First-principles data

As measured, BiSBr (Pnma) has a highest zone-centre phonon of 287 cm⁻¹ (at room temperature, by Raman spectroscopy, on crystals). With rVV10, we obtain for monoclinic BiSBr in P2_1/m, no. 11 (+1.6% (100) biaxial strain) (remark: without LO-TO splitting) a highest phonon wavenumber at q = 0 (without LO–TO splitting) of 245 1/cm.

Calculations on tetragonal intermetallic TaMnIr2 in I-4m2, no. 119 with HSE06 (remark: not the ground state; without LO-TO splitting) yield a highest phonon wavenumber at q = 0 (without LO–TO splitting) of 246 1/cm.

Calculations on MoPt2-type VPt2 (-1.5% (010) biaxial strain) with PBEsol (remark: without LO-TO splitting) yield a highest phonon wavenumber at q = 0 (without LO–TO splitting) of 235 1/cm.

Experimentally, unstrained V2O5 (Pmmn) has a highest zone-centre phonon of 992 cm⁻¹ (Raman spectroscopy). Calculations on V2O5 in P-1 (-2% uniaxial strain along [100]) with PET-OMat-S+D3(BJ) (machine-learned potential) (remark: without LO-TO splitting) yield a highest phonon wavenumber at q = 0 (without LO–TO splitting) of 966 1/cm.

With WC, we obtain for chalcopyrite CuInTe2 (remark: without LO-TO splitting) a highest phonon wavenumber at q = 0 (without LO–TO splitting) of 177 1/cm.

With PBEsol, we obtain for IrSnS in P21/c (remark: without LO-TO splitting) a highest phonon wavenumber at q = 0 (without LO–TO splitting) of 428 1/cm.

With PBEsol, we obtain for CuPt-ordered Ga0.5Al0.5As in R3m, no. 160 (remark: without LO-TO splitting) a highest phonon wavenumber at q = 0 (without LO–TO splitting) of 352 1/cm.

With HISS, we obtain for tetragonal intermetallic ScRhPt2 in P4/mmm, no. 123 (+2% [100] uniaxial strain) (remark: without LO-TO splitting) a highest phonon wavenumber at q = 0 (without LO–TO splitting) of 250 1/cm.

Calculations on cubic calcium gold nitride (Ca3AuN) in Pm-3m, no. 221 (+2.4% [001] uniaxial strain, lateral dimensions fixed) with PET-MAD-S 1.6 (machine-learned potential) (remark: without LO-TO splitting) yield a highest phonon wavenumber at q = 0 (without LO–TO splitting) of 345 1/cm.

Calculations on cubic Mg2SiSe4 in Fd-3m, no. 227 with PBEsol (remark: without LO-TO splitting) yield a highest phonon wavenumber at q = 0 (without LO–TO splitting) of 385 1/cm.

With PET-MAD-S 1.6 (machine-learned potential), we obtain for orthorhombic intermetallic Al3Ni2 in Immm, no. 71 ((100)-plane biaxial strain: +2%, cell clamped out of plane) (remark: without LO-TO splitting) a highest phonon wavenumber at q = 0 (without LO–TO splitting) of 339 1/cm.

With GFN1-xTB (tight binding), we obtain for hcp Ru in P6_3/mmc, no. 194 (+1.5% [0001] uniaxial strain) (remark: without LO-TO splitting) a highest phonon wavenumber at q = 0 (without LO–TO splitting) of 164 1/cm.

With PBEsol, we obtain for tetragonal vanadium antimonide (VSb2) in I4/mcm, no. 140 (-2% (110) biaxial strain) (remark: without LO-TO splitting) a highest phonon wavenumber at q = 0 (without LO–TO splitting) of 269 1/cm.

With r2SCAN, we obtain for ScGa4N5 in I4/m (remark: without LO-TO splitting) a highest phonon wavenumber at q = 0 (without LO–TO splitting) of 659 1/cm.

In the lab, unstrained Ga2O3 (beta, monoclinic, C2/m) shows a highest zone-centre phonon of 767.3 cm⁻¹ (293 K, polarized micro-Raman). Calculations on monoclinic Ga2O3 (+1.5% (010) biaxial strain) with PBEsol (remark: without LO-TO splitting) yield a highest phonon wavenumber at q = 0 (without LO–TO splitting) of 708 1/cm.

Calculations on KScZr2O6 in Imm2 with PBEsol (remark: without LO-TO splitting) yield a highest phonon wavenumber at q = 0 (without LO–TO splitting) of 782 1/cm.

With r2SCAN+D3(BJ), we obtain for tetragonal magnesium tin oxide (MgSnO2) in I4mm, no. 107 (remark: without LO-TO splitting) a highest phonon wavenumber at q = 0 (without LO–TO splitting) of 591 1/cm.

Calculations on Al3As2Sb in I-4m2 with HSEsol (remark: without LO-TO splitting) yield a highest phonon wavenumber at q = 0 (without LO–TO splitting) of 382 1/cm.

Calculations on half-Heusler HfPtGe in F-43m (+3.6% uniaxial strain along [001]) with PBEsol (remark: without LO-TO splitting) yield a highest phonon wavenumber at q = 0 (without LO–TO splitting) of 185 1/cm.

With PET-OMAD-S (machine-learned potential), we obtain for orthorhombic Cu2HgGeSe2Te2 in Fmm2, no. 42 ((010)-plane biaxial strain: +1.6%, cell clamped out of plane) (remark: without LO-TO splitting) a highest phonon wavenumber at q = 0 (without LO–TO splitting) of 222 1/cm.

With PBEsol, we obtain for orthorhombic ordered Ga0.75Al0.25P0.5As0.5 in Pmm2, no. 25 (remark: without LO-TO splitting) a highest phonon wavenumber at q = 0 (without LO–TO splitting) of 419 1/cm.

Calculations on orthorhombic barium calcium beryllium antimonide (BaCaBeSb2) in Cmc2_1, no. 36 with r2SCAN (remark: without LO-TO splitting) yield a highest phonon wavenumber at q = 0 (without LO–TO splitting) of 359 1/cm.

With PBEsol, we obtain for ilmenite-type MnGeO3 (remark: without LO-TO splitting) a highest phonon wavenumber at q = 0 (without LO–TO splitting) of 646 1/cm.

Calculations on CaInFeF6 in P312 with r2SCAN (remark: without LO-TO splitting) yield a highest phonon wavenumber at q = 0 (without LO–TO splitting) of 478 1/cm.